DFT results

- α-dicobalt silicide(100) surface, 9.6 Å thick layer: r²SCAN density of states N(E) averaged over approximately EF ± 0.2 eV 0.683 states/eV per atom, spin polarisation of the electronic states near the Fermi level -46.50 %, highest spin moment of any atom 1.911 μB
- HfZrS4 (C2/m), sheet, 2 layers: PBE+D3(BJ) ionisation energy 6.35 eV
- orthorhombic MoNb2N3(100) surface (Cmcm), 4.4 Å thick layer: r2SCAN+D3(BJ)-ATM (remark: doubtful: it includes the strain energy of another functional's geometry) surface energy per unit area 3.04 J/m2
- orthorhombic ordered Hf0.5Ti0.5O2(100) surface (Pmn21), 3.9 Å thick layer: GGA-PBEsol ionisation energy 7.63 eV
- orthorhombic LiTaO3 (lithium metatantalate) (Cmcm): LDA (remark: doubtful: it includes the strain energy of another functional's geometry) E_f -2.87 eV/atom; vs experimental value: LiTaO3 (rhombohedral, R3c): formation enthalpy -1416 kJ/mol (powder, 298 K, oxide melt solution calorimetry with thermochemical cycle)
- orthorhombic AlGaZnO4 (Imma): GGA-PBEsol density ρ 5.401 g/cm³, mean NN distance 1.937 angstrom, lattice parameter a 5.772 angstrom, b-axis length 5.847 angstrom, unit cell dimension c 8.238 angstrom, average nearest-neighbor distance around Ga (CN = 6) 1.988 angstrom
- orthorhombic Si3GeSn2 (Imm2), substitutional phosphorus impurity at the silicon site (next to 4 Sn), substitution level 1/15: GGA-PBEsol lattice parameter a 4.113 angstrom, b-axis length 4.155 angstrom, unit cell dimension c 17.46 angstrom, average bond length at the dopant site (4 nearest neighbors) 2.585 angstrom, volume change per atom 0.052 %
- tetragonal InBi (indium monobismuthide) (P4/nmm), (100) facet, 5.0 Å thick layer: GGA-PBE surface energy per unit area 0.27 J/m2
- Nb2CO (P-6m2), (11-20) surface, 9.0 Å film: GGA-PBE mean NN distance 2.176 angstrom, z_max − z_min of the slab's atomic positions 7.283 angstrom, minimum interatomic distance 2.058 angstrom
- trigonal Ga3PAs2(11-20) surface (P3m1), 5.9 Å thick layer: GGA-PBEsol EA 4.93 eV
- PbSi5C6 (P3m1), neutral C vacancy (site 1 of 6), 36-atom cell, from the pure elements: PET-OMat-S (machine-learned potential) defect formation enthalpy ΔHf -2.68 eV
- ScN (scandium(III) nitride), (001)-cut slab, ~11 Å thick, outermost Sc replaced by Ti: GGA-PBEsol density of states N(E) averaged over approximately EF ± 0.2 eV 0.302 states/eV per atom
- tetragonal ordered K0.5Na0.5In0.5Al0.5 (I-4m2): GGA-PBEsol volume 25.5 Å3/atom
- L11 PtCo(11-20) surface, 4.1 Å thick layer: GGA-PBE density of states N(E) averaged over approximately EF ± 0.2 eV 1.517 states/eV per atom, spin polarisation of the electronic states near the Fermi level -76.22 %, highest spin moment of any atom 2.075 μB
- monoclinic ordered MoSeTe0.25S0.75 (Cm), substitutional antimony impurity at the selenium site (site 1 of 4), substitution level 1/8: LDA (remark: doubtful: it includes the strain energy of another functional's geometry) substitution energy E_sub 2.04 eV
- CaCrO4 (I41/amd): r²SCAN E_f -2.53 eV/atom; vs experimental value: formation enthalpy -1379 kJ/mol (298.15 K)